Calculated properties

compound; space group; case; method; remark; formation energy per atom [eV per atom]; expt.
LaYFe2CGe2; Cm; -; GGA-PBEsol; -; -0.63; -
GeSc2S4; Cmme; -; MS2; doubtful: it includes the strain energy of another functional's geometry; -1.45; -
SrMoO4; I4/mcm; -; vdW-DF; doubtful: it includes the strain energy of another functional's geometry; -2.86; SrMoO4 (I41/a): formation enthalpy = -1548 kJ/mol (powder, 298.15 K, solution calorimetry)
TiTaAl6; C2/m; -; r²SCAN; -; -0.41; -
ZrTiC2; P-3m1; -; r²SCAN+SOC; -; -0.99; -
NbMoSe4; Pmmn; -; r²SCAN; doubtful: it includes the strain energy of another functional's geometry; -0.85; -
In6AlP3As4; R3m; -; DFT-LDA; doubtful: it includes the strain energy of another functional's geometry; -0.10; -
LuAgS2; I41md; -; HSE; doubtful: it includes the strain energy of another functional's geometry; -1.46; -
MgIr2Se6; Cmmm; -; MACE-MPA-0 (machine-learned potential); -; -0.16; -
BaSrAu3Pb4As; Pmm2; -; DFT-LDA; -; -0.43; -
Sc3IrRhPb; I4/mmm; ordered I4/mmm structure with 80% unlike-atom pairs; BEEF-vdW; doubtful: it includes the strain energy of another functional's geometry; -0.77; -
AgAu4PdSn2; Pm; Pm order with 67% unlike pairs; OFR2; doubtful: it includes the strain energy of another functional's geometry; -0.08; -
Ni4HfSi3; Cmm2; -; HSE; doubtful: it relaxed to a cell whose proportions differ from the given one's by over 8%; -0.40; -
PtAgF6; R-3; -; mBEEF; doubtful: it includes the strain energy of another functional's geometry; -1.44; -
K2NaYb3S6; C2/m; -; GGA-PBEsol; -; -1.62; -
Cu2AuTe6; P-31m; -; GGA-PBEsol; -; -0.05; -
Sn3Pb2Si; P3m1; -; MS-PBEl; doubtful: it includes the strain energy of another functional's geometry; 0.22; -
FePdAs; P4/nmm; -; revTPSS; doubtful: it includes the strain energy of another functional's geometry; -0.18; -
Ca2HfMoO6; Fm-3m; -; AM05; doubtful: it includes the strain energy of another functional's geometry; -2.68; -
Gd2Au2In; P4/mbm; -; HSE; -; -0.81; -
Al2TiN3; Cmmm; -; r²SCAN; -; -1.47; -
Ti2RhNiAg2Al2; Fmm2; -; GGA-PBEsol; -; -0.34; -
TeSe2; P21; -; r²SCAN+D3(BJ); -; 0.01; -
Zr3TiTa2Ge4; Amm2; -; r²SCAN; -; -0.74; -